## wurtzite GaP (P63mc)
HSEsol results
computed maximum gap around the Fermi energy: 2.152 eV
computed electronic gap between occupied and empty levels: 2.152 eV
measured: GaP (P63mc): band gap = 2.19 eV (nanostructure, film, 10 K, photoluminescence excitation)